With r²SCAN+rVV10, we obtain for Zn$_{2}$SrN$_{2}$ (space group No. 164) an enthalpy of formation of -0.49 eV/atom.
Calculations on Y$_{4}$AsS$_{3}$ (space group No. 139) with DFT-r2SCAN yield an enthalpy of formation of -2.18 eV/atom.
With DFT-HSE06, we obtain for WZ InAs an enthalpy of formation of -0.34 eV/atom. When InAs (F-43m) is measured, the formation enthalpy is -58.6 kJ/mol, or -0.304 eV/atom (298 K).
Calculations on AuAgI$_{2}$ (space group No. 122) with r²SCAN+rVV10 yield an enthalpy of formation of -0.04 eV/atom.
Calculations on tetragonal VPrO$_{4}$ (space group No. 141) with DFT-r2SCAN yield an enthalpy of formation of -3.25 eV/atom.
With r²SCAN+D4, we obtain for HfSeS (space group P3m1) an enthalpy of formation of -1.68 eV/atom.
Calculations on AlSrSi$_{3}$ (space group No. 107) with DFT-PBEsol yield an enthalpy of formation of -0.21 eV/atom.
With DFT-r2SCAN, we obtain for Al$_{2}$Mg$_{3}$O$_{6}$ (space group No. 12) an enthalpy of formation of -3.05 eV/atom.
With r²SCAN+rVV10, we obtain for MgCuBO$_{3}$ (space group No. 11) an enthalpy of formation of -2.21 eV/atom.
With r²SCAN+D4, we obtain for Al$_{2}$CF$_{2}$ (space group No. 119) an enthalpy of formation of -1.96 eV/atom.
With DFT-r2SCAN, we obtain for MgSb$_{2}$O$_{6}$ (space group No. 162) an enthalpy of formation of -1.88 eV/atom. Experiment gives MgSb2O6 (bystromite (tetragonal), P42/mnm) a formation enthalpy of -1743 kJ/mol (powder, 298.15 K, high-temperature oxide melt solution calorimetry).
Calculations on LaY2PdAg2 (space group P4/mmm) with DFT-PBEsol yield an enthalpy of formation of -0.48 eV/atom.
With DFT-PBEsol, we obtain for GaInMg$_{5}$ (space group No. 123) an enthalpy of formation of -0.10 eV/atom.
Calculations on AlFe$_{3}$C (space group No. 166) with DFT-r2SCAN yield an enthalpy of formation of -0.03 eV/atom.
With DFT-r2SCAN, we obtain for PtPb$_{4}$S$_{3}$ (space group No. 221) an enthalpy of formation of -0.51 eV/atom.
Calculations on Mo$_{2}$K$_{2}$O$_{7}$ (space group No. 14) with r²SCAN+rVV10 yield an enthalpy of formation of -2.26 eV/atom.
Calculations on AgNaSe (space group No. 129) with r²SCAN+rVV10 yield an enthalpy of formation of -0.73 eV/atom.
Calculations on AgBr (space group P4/nmm) with HSE06+D3 yield an enthalpy of formation of -0.38 eV/atom. When AgBr (Fm-3m) is measured, the formation enthalpy is -100.37 kJ/mol, or -0.52013 eV/atom (298 K).
Calculations on In$_{4}$Sb$_{3}$Te (space group No. 215) with r²SCAN+rVV10 yield an enthalpy of formation of -0.16 eV/atom.
With DFT-r2SCAN, we obtain for YbCl$_{2}$ (space group No. 58) an enthalpy of formation of -2.61 eV/atom. In experiments on YbCl2 (Pbca), the formation enthalpy is -191.1 kcal/mol (298 K).
With DFT-r2SCAN, we obtain for TiHfH$_{3}$ (space group No. 28) an enthalpy of formation of -0.50 eV/atom.
With DFT-r2SCAN, we obtain for AlThSm$_{2}$C (space group No. 123) an enthalpy of formation of -0.36 eV/atom.
With DFT-r2SCAN, we obtain for NaIOF$_{2}$ (space group No. 36) an enthalpy of formation of -1.57 eV/atom.
Calculations on PdTa$_{2}$Ge$_{2}$ (space group No. 139) with DFT-r2SCAN yield an enthalpy of formation of 0.18 eV/atom.